Within DFT-PBEsol, Ga3As2Sb in Imm2 (-3% biaxial strain in the (100) plane) is found to have a lattice parameter a of 4.216 Å, a cell length b of 12.00 Å, a cell length c of 5.645 Å, a density of 5.593 g/cm³, a nearest-neighbor distance averaged over all atoms of 2.448 Å and a shortest Sb–X distance (X in the first shell) of 2.587 Å. Zn4SSe2Te in Pm was studied in DFT-PBEsol, where its lattice parameter a equals 6.569 Å, its cell length b equals 4.007 Å, its cell length c equals 6.935 Å, its density equals 5.268 g/cm³, its nearest-neighbor distance averaged over all atoms equals 2.405 Å and its angle between the a and c axes of the conventional cell equals 90.08 deg. orthorhombic GeNi2ZnZr2 in Amm2, #38 (under uniaxial strain of -2% in the [010] direction) was studied in DFT-PBE, where its lattice parameter a equals 8.251 Å, its cell length b equals 5.026 Å, its cell length c equals 8.854 Å, its density equals 7.921 g/cm³, its nearest-neighbor distance averaged over all atoms equals 2.596 Å and its shortest Zr–X distance (X in the first shell) equals 2.839 Å. Within DFT-PBE, chalcopyrite CGSe in I-42d, #122 (-1.5% equibiaxial strain in (001)) is found to have a lattice parameter a of 5.587 Å, a cell length c of 11.45 Å, a density of 5.411 g/cm³, a nearest-neighbor distance averaged over all atoms of 2.428 Å, a shortest Ga–X distance (X in the first shell) of 2.462 Å and a longest Ga bond length in the first coordination shell of 2.462 Å. As measured, unstrained CuGaSe2 (I-42d) has a = 5.596, c = 11.004 Å (298 K, X-ray diffraction). As measured, unstrained CuGaSe2 (chalcopyrite, I-42d) has a density of 5.56 g/cm³. Within DFT (r2SCAN), hexagonal AlInO3 in P6_3/mmc, #194 (-1.5% equibiaxial strain in (0001)) is found to have a lattice parameter a of 3.204 Å, a cell length c of 12.04 Å, a density of 5.889 g/cm³, a nearest-neighbor distance averaged over all atoms of 1.928 Å, a shortest O–X distance (X in the first shell) of 1.850 Å and a longest O bond length in the first coordination shell of 1.890 Å. monoclinic N3Nb2Ta in Cm, #8 was studied in DFT (r2SCAN), where its lattice parameter a equals 7.700 Å, its cell length b equals 2.949 Å, its cell length c equals 5.864 Å, its density equals 10.43 g/cm³, its nearest-neighbor distance averaged over all atoms equals 2.223 Å and its angle between the a and c axes of the conventional cell equals 102.1 deg. Within DFT-PBEsol, orthorhombic ordered Ge0.5Si0.5O2 in Cmmm, #65 (pressure: 3 GPa) is found to have a lattice parameter a of 6.036 Å, a cell length b of 6.100 Å, a cell length c of 2.779 Å, a density of 5.346 g/cm³, a nearest-neighbor distance averaged over all atoms of 1.802 Å and a shortest Si–X distance (X in the first shell) of 1.790 Å. ZrTi3O8 in P-4m2 (+0.75% uniaxial strain along [110]) was studied in DFT-PBEsol, where its lattice parameter a equals 3.837 Å, its cell length c equals 9.835 Å, its density equals 4.161 g/cm³, its nearest-neighbor distance averaged over all atoms equals 1.965 Å, its shortest Zr–X distance (X in the first shell) equals 2.012 Å and its longest Zr bond length in the first coordination shell equals 2.190 Å. orthorhombic Ge2N2O in Cmc2_1, #36 (under uniaxial strain of +2.4% in the [001] direction) was studied in DFT-PBE, where its lattice parameter a equals 9.397 Å, its cell length b equals 5.828 Å, its cell length c equals 5.304 Å, its density equals 4.328 g/cm³, its nearest-neighbor distance averaged over all atoms equals 1.810 Å and its shortest Ge–X distance (X in the first shell) equals 1.781 Å. Experiment gives Ge2N2O (Cmc21) a = 9.312, b = 5.755, c = 5.105 Å (time-of-flight neutron diffraction, on the paper's own axes). orthorhombic ordered CsCl0.6Br0.4 in Cmmm, #65 was studied in DFT-PBEsol, where its lattice parameter a equals 5.875 Å, its cell length b equals 29.26 Å, its cell length c equals 4.147 Å, its density equals 4.335 g/cm³, its nearest-neighbor distance averaged over all atoms equals 3.559 Å and its shortest Cl–X distance (X in the first shell) equals 3.512 Å. trigonal Cd6S3SeTe2 in P3m1, #156 was studied in DFT (LDA), where its lattice parameter a equals 4.240 Å, its cell length c equals 20.85 Å, its density equals 5.652 g/cm³ and its nearest-neighbor distance averaged over all atoms equals 2.552 Å. Within PBE+D3(BJ), SnHgSe2 in Cm (-0.5% biaxial strain in the (001) plane) is found to have a lattice parameter a of 11.68 Å, a cell length b of 4.097 Å, a cell length c of 4.685 Å, a density of 7.523 g/cm³, a nearest-neighbor distance averaged over all atoms of 2.660 Å and a shortest Sn–X distance (X in the first shell) of 2.621 Å. monoclinic HfN3Zr2 in C2/m, #12 was studied in DFT-PBEsol, where its lattice parameter a equals 16.69 Å, its cell length b equals 3.204 Å, its cell length c equals 5.545 Å, its density equals 9.573 g/cm³ and its nearest-neighbor distance averaged over all atoms equals 2.250 Å. orthorhombic Al5CoNi2Ru in Pmm2, #25 (pressure: 4 GPa) was studied in DFT-PBEsol, where its lattice parameter a equals 3.998 Å, its cell length b equals 4.096 Å, its cell length c equals 7.883 Å, its density equals 5.304 g/cm³, its nearest-neighbor distance averaged over all atoms equals 2.375 Å and its shortest Ru–X distance (X in the first shell) equals 2.394 Å. Within DFT-PBEsol, orthorhombic C3Ti2V in Immm, #71 (+1% equibiaxial strain in (100)) is found to have a lattice parameter a of 2.974 Å, a cell length b of 4.274 Å, a cell length c of 9.077 Å, a density of 5.259 g/cm³, a nearest-neighbor distance averaged over all atoms of 2.110 Å and a shortest Ti–X distance (X in the first shell) of 2.125 Å. cubic CuFeNi4S8 in F-43m, #216 (under uniaxial strain of +1% in the [111] direction) was studied in DFT-PBEsol, where its lattice parameter a equals 9.340 Å, its density equals 4.979 g/cm³, its nearest-neighbor distance averaged over all atoms equals 2.183 Å, its shortest Ni–X distance (X in the first shell) equals 2.243 Å, its longest Ni bond length in the first coordination shell equals 2.274 Å and its average Poisson strain equals -0.353 %.